First-principles data

DFT (r2SCAN) predicts that pyrochlore Ca₂Ru₂O₇ has a noncollinear stabilization energy relative to the most stable collinear configuration of 0.0 meV per magnetic atom, an energy lowering due to spin noncollinearity with the structure frozen of 0.0 meV per magnetic atom, an energy lowering from the most stable planar or collinear to a non-coplanar spin structure of 0.0 meV per magnetic atom, an energy gain of the lowest magnetic state found (collinear or noncollinear) over the trial's own order of 0.0 meV per magnetic atom, a net magnetisation per magnetic atom with non-collinear spins allowed of 0.00 Bohr magnetons and a magnetisation with non-collinear order allowed of 0.00 T.
hybrid DFT (HSE06) predicts that Cu16Cd7GeSi8S32 (Cm) has a ΔE_f of -0.63 eV atom⁻¹.
DFT (r2SCAN) predicts that the (101) face of Zr₂Al (No. 140) has a γ_surf of 1.77 J/m^2.
the study of adsorption in HSE06+D4 (starting from r2SCAN+rVV10's structures) gives the (001) face of Hg₂SnSe₄ (No. 82) (remark: at this coverage) a ΔE_H* (HSE06+D4) of 0.62 eV.
HSE06 with spin-orbit coupling predicts that wurtzstannite Cu₂HgGeS₄ has a calculated electronic band gap of 1.18 eV. In the lab, it shows a band gap of 1.6 eV (high-temperature orthorhombic).
r2SCAN+rVV10 gives Al₂BiP (No. 122) a lowest antisite pair formation energy of 2.66 eV.
DFT (r2SCAN) predicts that Pt3Cr(SO4)4 (P-1) has a crystal density of 4.87 g/cm^3, an energy above the lowest-energy combination of other phases of 103 meV atom⁻¹ and a cohesive energy of 4.33 eV atom⁻¹.
DFT (r2SCAN) gives LaGa2 (P6/mmm) a ΔE_f of -0.82 eV atom⁻¹. In experiments on it, the formation enthalpy is -0.7172 eV/atom (298 K, direct synthesis calorimetry).
r2SCAN+rVV10 predicts that Y₅Pt₃ (No. 193) has a V/N of 23.6 Å^3/atom.
DFT (r2SCAN) gives Cr2TaO6 (P42/mnm) a magnetic moment of 0.56 Bohr magnetons per atom.
DFT (r2SCAN) predicts that L12 TiIr₃ has a G-modulus of 182 GPa and a Young's modulus of 459 GPa.
DFT (r2SCAN) gives Gd11LuAl20O48 (F222) a V/N of 11.0 Å^3/atom.